Calculated properties

Crystal, Space group, System, measured, Method, Remark, Result
ZrGe₂, Fddd, lattice fixed to that of TaGe₂, "unstrained ZrGe2 (oC12 (ZrSi2), Cmcm): band gap = 0 eV (a metal, no gap)", AM05, -, calculated band gap 0.00 eV
Hf5Ni3, P4/mmm, -, -, DFT-HSE06, -, volume 17.6 Å³/atom
Ag₃TaS₂Te₂, C2, -, -, PET-OMat-S (machine-learned potential), -, volume 28.1 Å³/atom
SrPt₄Ag, F4̄3m, -, -, DFT-r2SCAN, -, density of states within about 0.4 eV of the Fermi level 0.528 states/eV per atom; highest zone-centre vibration of the computed cell 222.8 cm⁻¹
Hf4ZrTiSn2, I4/mmm, -, -, DFT-r2SCAN, -, volume 21.1 Å³/atom
AgTlGeF₆, P312, -, -, DFT-PBEsol, -, formation energy -2.01 eV/atom
Al4GaN5, Immm, -1.2% biaxial strain in the (001) plane, -, DFT-r2SCAN, -, lattice constant a 2.847 Å; lattice constant b 4.027 Å; lattice constant c 14.48 Å; density 4.955 g/cm³; mean distance to the nearest neighbour 2.008 Å; shortest distance from Ga to its first shell of neighbours 2.013 Å
AgMnO₂, C2/m, +1% (100) biaxial strain, "unstrained AgMnO2 (C2/m): band gap = 1.43 eV (powder, indirect optical transition)", optB86b-vdW+SOC, not the ground state, calculated band gap 0.00 eV